Calculated properties

## CaSe$_2$ [I4/mcm]
GLLB-SC results
computed smallest direct gap: 2.334 eV

## FeSi-type PdAl, -1% biaxial strain parallel to (001)
MEAM (force field) results
volume: 13.4 Å³ per atom

## PtNi3Se6 [R3]
DFT-r2SCAN results
volume: 18.1 Å³ per atom

## Ni$_2$SnSb [P-6m2], +2.4% biaxial strain parallel to (0001)
DFT-r2SCAN results
volume: 17.5 Å³ per atom

## InGa$_2$Al$_2$As$_5$ [I-4m2], under uniaxial strain of +1.5% in the [110] direction
DFT-HSE06 results
computed band gap: 1.36 eV

## InGaAsSb [Pmn2$_1$]
DFT-HSE06 results
remark: doubtful: it includes the strain energy of another functional's geometry
formation energy: -0.28 eV per atom

## Mo$_6$B$_3$C [Amm2], -0.5% biaxial strain parallel to (001)
r2SCAN+D3(BJ)-ATM+SOC results
volume: 11.1 Å³ per atom

## RaPbSe2 [#166]
HISS results
volume: 34.1 Å³ per atom

## Sb2Se2S [C2/m]
r2SCAN+D3(BJ) results
volume: 26.1 Å³ per atom

## Ga$_3$AlP$_3$N [Amm2]
GFN1-xTB (tight binding) results
lowest optical phonon at the zone centre (negative if imaginary): 67.98 cm⁻¹

## MoSi2-type Au$_2$Al, -0.5% biaxial strain parallel to (001)
EAM (force field) results
volume: 17.4 Å³ per atom

## LiYSe$_2$ [P4/mmm]
vdW-DF-cx results
formation energy: -1.76 eV per atom

## FrLaS$_2$ [P6$_3$/mmc]
PET-MAD-S 1.6+D3(BJ) (machine-learned potential) results
volume: 32.9 Å³ per atom

## CaSc$_2$HfO$_6$ [R-3]
SevenNet-0 (machine-learned potential) results
volume: 14.2 Å³ per atom

## magnesium metagermanate [P2$_1$/m], +1.2% biaxial strain parallel to (001)
HSE06+D3 results
volume: 12.3 Å³ per atom
measured: unstrained MgGeO3 (C2/c): volume 10.88 Å³/atom (293 K, diffraction)

## YCO [C2/m]
PBEsol+SOC results
computed smallest direct gap: 3.097 eV

## Cs$_2$TeI$_4$ [I4/mmm]
PET-MAD-S 1.6 (machine-learned potential) results
bulk modulus: 7 GPa

## BaBi$_2$Al$_2$O$_7$ [R32], -1.5% biaxial strain parallel to (0001)
MACE-MPA-0 (machine-learned potential) results
lowest optical phonon at the zone centre (negative if imaginary): -55.35 cm⁻¹

## BeCdSe$_2$ [Cm], pressure: 0.5 GPa
DFT-PBEsol results
static dielectric constant: 10.0

## SrTiF$_5$ [C2/c], pressure: 3 GPa
r2SCANh results
net magnetic moment: 0.14 μB per atom

## YZnSn$_2$ [P4/nmm], -1% biaxial strain parallel to (001)
DFT-r2SCAN results
strain normal to the (001) plane: 1.014 %

## TiSi2 [P6422]
DFT-r2SCAN results
remark: without LO-TO splitting
highest zone-center phonon frequency: 393 cm⁻¹

## La$_4$SnSe$_3$ [I4/mmm], uniaxial strain ∥ [100]: +1.6%, transverse dimensions constant
DFT-PBEsol results
lowest optical phonon at the zone centre (negative if imaginary): 64.09 cm⁻¹

## tellurium [P3$_1$21]
WC results
computed smallest direct gap: 0.498 eV
measured: band gap 0.33 eV

## 2H delafossite cuprous aluminate, -2.4% biaxial strain parallel to (11-20)
DFT-r2SCAN results
strain normal to the (11-20) plane: 1.462 %

## ScAlN$_2$ [P-4m2], +2% biaxial strain parallel to (110), zero out-of-plane strain
DFT-PBEsol results
energy relative to the unstrained cell: 10.31 meV/atom
mean in-plane stress, positive in tension: 6.695 GPa

## BeCd$_3$S$_4$ [P-43m], +0.5% biaxial strain parallel to (001)
BLYP+D3(BJ) results
energy relative to the unstrained cell: 0.223 meV/atom
mean in-plane stress, positive in tension: 0.326 GPa

## CaNiZnAl2 [I4mm]
DFT-r2SCAN results
lowest optical phonon at the zone centre (negative if imaginary): 129.5 cm⁻¹

## Hf3STe5 [R3]
rVV10 results
volume: 30.3 Å³ per atom

## InAl$_2$AsPSb [C2]
N12 results
remark: doubtful
mean electronic relative permittivity: 11.08
long-wavelength refractive index (mean over directions): 3.328

## RuZnGa$_2$ [P4/mmm]
DFT-r2SCAN results
remark: doubtful: it relaxed to a cell whose proportions differ from the given one's by over 8%
elastic Debye temperature: 331.5 K

## NaCdIrH6 [F-43m]
DFT-HSE06 results
lowest optical phonon at the zone centre (negative if imaginary): 65.66 cm⁻¹